## wurtzite AlAs (P63mc)
DFT (LDA) results
bulk modulus K: 76 GPa
measured: AlAs (zincblende, F-43m): bulk modulus = 74 GPa

## In2AsSb (P-4m2)
PBEsol+D3(BJ)+SOC results
bulk modulus K: 53 GPa

## epsilon-cobalt monosilicide
PET-OMAD-S (machine-learned potential) results
bulk modulus K: 226 GPa
measured: bulk modulus = 207 GPa

## trigonal magnesium silicon nitride (MgSiN2) (P3m1, No. 156)
MACE-MPA-0 (machine-learned potential) results
bulk modulus K: 140 GPa
measured: MgSiN2 (Pna21): bulk modulus = 184 GPa (powder)

## hexagonal MoZrN2 (P-6m2, No. 187)
PET-MAD-S 1.6 (machine-learned potential) results
bulk modulus K: 247 GPa

## YSc2N3 (P-3m1)
MACE-MPA-0+D3(BJ) (machine-learned potential) results
bulk modulus K: 189 GPa

## rhombohedral Al3GaSe6 (R-3, No. 148)
SevenNet-l3i5 (machine-learned potential) results
bulk modulus K: 51 GPa

## tetragonal GaInTe2 (P4/mmm, No. 123)
DFT-r2SCAN results
bulk modulus K: 49 GPa

## NaLaTi2O6 (P4/mmm)
MACE-MPA-0 (machine-learned potential) results
bulk modulus K: 189 GPa

## B4Ge (R-3m)
MACE-MPA-0 (machine-learned potential) results
bulk modulus K: 166 GPa

## trigonal WSiC2 (P3m1, No. 156), P3m1 order with 38% unlike pairs
PET-OMat-S (machine-learned potential) results
bulk modulus K: 216 GPa

## monoclinic Zn2HgBeTe4 (Pm, No. 6)
MACE-MPA-0 (machine-learned potential) results
bulk modulus K: 47 GPa

## trigonal Bi3Al2Ga (P3m1, No. 156)
PET-MAD-S 1.6 (machine-learned potential) results
bulk modulus K: 44 GPa

## rhombohedral ZrHf4N5 (R-3m, No. 166)
PET-MAD-S 1.6 (machine-learned potential) results
bulk modulus K: 224 GPa

## Mg2GeSiO6 (R3)
MACE-MPA-0 (machine-learned potential) results
bulk modulus K: 176 GPa

## Ga5AlSb6 (R3)
PET-OMat-S (machine-learned potential) results
bulk modulus K: 44 GPa

## Laves phase Bi2Cs
DFT (LDA) results
bulk modulus K: 34 GPa

## Ta (Im-3m)
DFT (LDA) results
bulk modulus K: 222 GPa
measured: bulk modulus = 192 GPa (bcc, single crystal, 300 K, adiabatic)

## cubic SiSn (Fm-3m, No. 225)
PET-OMAD-S (machine-learned potential) results
bulk modulus K: 73 GPa

## BiSbI (Cm)
PET-OMAD-S+D3(BJ) (machine-learned potential) results
remark: doubtful: the cell is unstable against strain in DFT
bulk modulus K: 34 GPa

## seifertite (SiO2) (Pbcn)
DFT-r2SCAN results
bulk modulus K: 330 GPa
measured: SiO2 (amorphous, fused quartz): bulk modulus = 36.4 GPa (ultrasonic)

## orthorhombic AlIn3P4 (Pmm2, No. 25), on the lattice of In3AlAs4
PET-OMAD-S+D3(BJ) (machine-learned potential) results
bulk modulus K: 45 GPa

## cubic SnAg2Li (Pm-3m, No. 221)
MACE-MPA-0 (machine-learned potential) results
bulk modulus K: 55 GPa

## silicon-XII
PW91 results
bulk modulus K: 81 GPa
measured: bulk modulus = 108 GPa (Si-XII (r8), pressure derivative fixed at 5, compression)

## monoclinic Zn2CdMgTe4 (Pm, No. 6)
DFT-PBEsol results
bulk modulus K: 43 GPa

## orthorhombic HfSn2SiO8 (Cmm2, No. 35)
MACE-MPA-0 (machine-learned potential) results
bulk modulus K: 202 GPa

## trigonal Zn6SSe4Te (P3m1, No. 156)
MACE-MPA-0 (machine-learned potential) results
bulk modulus K: 55 GPa

## InGa2N2As (Imm2)
PET-MAD-S 1.6 (machine-learned potential) results
bulk modulus K: 117 GPa

## layered LiCoO2 (R-3m)
DFT (LDA) results
bulk modulus K: 173 GPa
measured: bulk modulus = 141 GPa (layered rhombohedral (O3), powder, 300 K, high-pressure synchrotron XRD)

## tetragonal Li2NaKSe2 (P4mm, No. 99)
PET-OMat-S (machine-learned potential) results
bulk modulus K: 23 GPa

## hexagonal Cu6PtRh (P-6m2, No. 187)
PET-OMat-S (machine-learned potential) results
bulk modulus K: 167 GPa

## orthorhombic aluminium oxychloride (AlOCl) (Pmmn, No. 59)
optB88-vdW results
bulk modulus K: 53 GPa